{"compound": "Föppl-structure lithium peroxide", "system": "uniaxially strained by -1% along [11-20]", "method": "DFT (PBEsol)", "theoretical minimum direct energy gap [eV]": 2.102, "measured": "unstrained LiO (P63/mmc): optical gap = 3.0 eV (powder, 295 K, UV/Vis diffuse reflectance)"}
{"compound": "VRbOBr3Cl", "space_group": "P1, #1", "method": "r²SCAN+rVV10", "remark": "doubtful: two programs disagree under rVV10", "unit-cell parameter a [Å]": 4.364, "lattice parameter c [Å]": 7.440}
{"compound": "BiLaBa2O6", "space_group": "C2/m, #12", "system": "uniaxially strained by -4.5% along [010], zero transverse strain", "method": "DFT (PBEsol)", "remark": "without LO-TO splitting", "maximum zone-center phonon frequency (no LO-TO splitting) [cm-1]": 675}
{"compound": "BiNaK2", "space_group": "P6_3/mmc, #194", "system": "biaxial ε_∥ = -1%, (0001) plane", "method": "HSE06 hybrid DFT", "theoretical minimum direct energy gap [eV]": 0.390, "ΔE vs. the undeformed cell [meV atom⁻¹]": 0.897, "average in-plane stress (tensile positive) [GPa]": -0.368}
{"compound": "Ga2STe2", "space_group": "Cc, #9", "method": "GAM", "volume [A^3/atom]": 31.9}
{"compound": "SrBaCsFrF6", "space_group": "F-43m, #216", "method": "MS1", "ΔH_f [eV atom⁻¹]": -3.39}
{"compound": "LaYSi2", "space_group": "Amm2, #38", "system": "at the lattice parameters of CaLaSi2", "method": "HSE12", "theoretical band gap E_g [eV]": 0.00}
{"compound": "CuTi2Zr3", "space_group": "P4/mmm, #123", "method": "SOGGA", "volume [A^3/atom]": 18.5}
{"compound": "GaHg2AgTe4", "space_group": "I-42m, #121", "method": "r2SCAN meta-GGA", "volumetric mass density [g/cm³]": 6.840, "average nearest-neighbor distance [Å]": 2.715, "unit-cell parameter a [Å]": 6.463, "lattice parameter c [Å]": 12.66, "mean interatomic distance between mercury and its 4 nearest neighbouring atoms [Å]": 2.840}
{"compound": "AgLi3Cl4", "space_group": "R3m, #160", "method": "DFT (PBEsol)", "remark": "without LO-TO splitting", "maximum zone-center phonon frequency (no LO-TO splitting) [cm-1]": 407}
{"compound": "quicklime", "space_group": "P6_3/mmc, #194", "system": "biaxial ε_∥ = -0.75%, (0001) plane", "method": "rigid-ion Morse (force field)", "ΔE vs. the undeformed cell [meV atom⁻¹]": 1.164, "average in-plane stress (tensile positive) [GPa]": -1.830}
{"compound": "Zn2PdLaCa", "space_group": "Imm2, #44", "system": "under biaxial strain of +2.4% in the (100) plane, other dimensions fixed", "method": "r2SCAN meta-GGA", "lowest zone-center optical phonon frequency (negative if imaginary) [cm-1]": 71.73}
{"compound": "MoRh3Ga2", "space_group": "P4/mmm", "method": "MS2", "remark": "doubtful: it includes the strain energy of another functional's geometry", "ΔH_f [eV atom⁻¹]": -0.55}
{"compound": "Sn3Rh3Zr3Li2Na", "space_group": "Imm2, #44", "system": "under 9 GPa pressure", "method": "r2SCAN meta-GGA", "remark": "without LO-TO splitting", "maximum zone-center phonon frequency (no LO-TO splitting) [cm-1]": 421}
{"compound": "Hg2InAlI4", "space_group": "P1", "system": "+0.75% biaxial strain in the (001) plane", "method": "N12-SX", "theoretical minimum direct energy gap [eV]": 2.361}
{"compound": "SnMgCuNaSe4", "space_group": "I-4, #82", "method": "r2SCAN meta-GGA", "electron effective mass [m₀]": 0.15}
{"compound": "In4GaP3Sb2", "space_group": "R3m", "system": "+1.6% biaxial strain in the (11-20) plane, other dimensions held", "method": "PET-OMAD-S (machine-learned potential)", "remark": "without LO-TO splitting", "maximum zone-center phonon frequency (no LO-TO splitting) [cm-1]": 300}
{"compound": "FeLiBr4", "space_group": "I-4, #82", "method": "DFT (PBEsol)", "volume [A^3/atom]": 30.5}
{"compound": "Ca2LiNTe", "space_group": "P4/mmm, #123", "method": "PET-OMAD-S (machine-learned potential)", "lowest zone-center optical phonon frequency (negative if imaginary) [cm-1]": 106.7, "Tr(κ_L)/3 at 300 K [W m⁻¹ K⁻¹]": 4.793, "lattice thermal conductivity perpendicular to the c axis at 300 K [W m⁻¹ K⁻¹]": 5.100, "lattice thermal conductivity in the c direction at 300 K [W m⁻¹ K⁻¹]": 4.179, "Tr(κ_L)/3 at 300 K with zero isotopic mass variance [W m⁻¹ K⁻¹]": 4.910}
{"compound": "Al3CuCa2", "space_group": "R-3m, #166", "method": "r²SCAN+SOC", "density of electronic states g(E) within roughly 0.2 eV on either side of the Fermi level [states/eV per atom]": 0.451}
{"compound": "Al2RhZr", "space_group": "P4/mmm, #123", "method": "SCAN+rVV10", "ΔH_f [eV atom⁻¹]": -0.72}
{"compound": "Al4InAsPSb3", "space_group": "Cm, #8", "method": "DFT-LDA", "remark": "doubtful: it includes the strain energy of another functional's geometry", "mixing energy relative to InAl4As2Sb3 and InAl4P2Sb3 in the Cm structure [meV atom⁻¹]": 0.378}
{"compound": "Sc2Y5LaO12", "space_group": "P1, #1", "method": "r2SCAN meta-GGA", "max. Γ phonon freq. (computed cell) [cm-1]": 624.3, "mixing energy relative to Y3ScO6 and La3ScO6 in the R-3 structure [meV atom⁻¹]": 8.219}
{"compound": "Ni2Co2Mn", "space_group": "C2/m, #12", "method": "HSE06 hybrid DFT", "theoretical band gap E_g [eV]": 0.00}